1. V2SSe3 [Pmn21, orthorhombic]: HSE net magnetic moment 0.4 μB per atom
2. SrMg6Al2 [P4/mmm, tetragonal]: GGA-PBEsol bulk modulus 40 GPa
3. WTeO6 [P6/mmm, hexagonal]: GGA-PBEsol (remark: doubtful: the gap is so narrow that the bands may be crossed or inverted) calculated band gap 0.1 eV
4. Pb2CdSnTe4 [R3m]: PET-MAD-S 1.6 (machine-learned potential) lowest optical phonon at the zone centre (negative if imaginary) 21.91 cm⁻¹
5. MgV2O4 [I41/amd], at 2.5 GPa: SCAN largest spin moment on one atom 1.749 μB [expt.: MgV2O4 (I41/amd) at ambient pressure: ordered moment = 0.7 μB (for V, neutron diffraction)]
6. Ag4Ba2SrCaBi4 [C2/m, monoclinic]: r²SCAN density 7.475 g/cm³, mean distance to the nearest neighbour 3.065 Å, lattice constant a 19.58 Å, lattice constant b 4.929 Å, lattice constant c 8.540 Å, β of the conventional cell 115.8 °
7. Au5BiO5 [C2/m, monoclinic]: LDA density of states within about 0.4 eV of the Fermi level 0.419 states/eV per atom
8. Ag2PbSnO4 [P-6m2, hexagonal], at 6 gigapascals: r²SCAN change in volume -5.474 %
9. 1T-silicon ditelluride [P-3m1, trigonal]: rev-vdW-DF2 density of states within about 0.2 eV of the Fermi level 0.513 states/eV per atom, mean Fermi velocity 5.157 10⁵ m/s
10. PbZrSe3 [Pm-3m, cubic]: r²SCAN calculated smallest direct gap 0.629 eV
11. MgCu2O3 [Pmmn, orthorhombic], +4.5% [100]/[001] shear strain: GGA-PBEsol calculated band gap 0.0 eV [expt.: unstrained MgCu2O3 (Pmmn): band gap = 1.0 eV]
12. Pb3SnSeTe3 [R3m, rhombohedral]: GGA-PBEsol (remark: doubtful) mean electron effective mass 0.11 electron masses